DFT results

| Compound | Symmetry | System | Functional | Remark | Atomic volume [Å³/atom] | experimental value |
|---|---|---|---|---|---|---|
| B20 MnGe | - | - | DFT-HSE06 | doubtful | 16.7 | - |
| VSe | P63/mmc | - | DFT (LDA) | not the ground state | 16.1 | volume 16.59 Å³/atom (diffraction) |
| InSn | P-1 | - | DFT-PBEsol | - | 26.1 | - |
| MoNi3Zn2 | P4/mmm | - | r2SCAN+rVV10 | - | 11.9 | - |
| GaAl3N4 | R-3m | +1.5% [1-100] uniaxial strain | DFT-r2SCAN | - | 8.6 | - |
| rock-salt BaTe | Fm-3m | - | DFT-r2SCAN | - | 44.0 | volume 42.62 Å³/atom (diffraction) |
| NiAg4Cu2 | I4/mmm | - | DFT-PBEsol | - | 15.3 | - |
| LiZrPdGa | I-4m2 | - | DFT-PBEsol | - | 15.3 | - |
| PtNiO4 | P2/m | - | HSE06+D3(BJ) | - | 10.6 | - |
| TaV2 Laves phase | Fd-3m | -2% [110] uniaxial strain | PET-OMat-S (machine-learned potential) | - | 15.1 | unstrained TaV2 (Fd-3m): volume 15.29 Å³/atom (diffraction) |
| Y2SbO2 | I4/mmm | - | DFT-r2SCAN | - | 19.6 | - |
| Ti2MoAl2 | Amm2 | - | r2SCAN+rVV10 | - | 15.8 | - |
| Mg4ZnO5 | Immm | - | PET-OMAD-S (machine-learned potential) | - | 9.4 | - |
| Ta4AuIn3 | P4/mmm | - | DFT-PBEsol | - | 18.4 | - |
| Ge4Si3C | Pm | - | SG4 | - | 18.3 | - |
| Co2NiSi6 | P-3m1 | - | DFT (LDA) | - | 12.4 | - |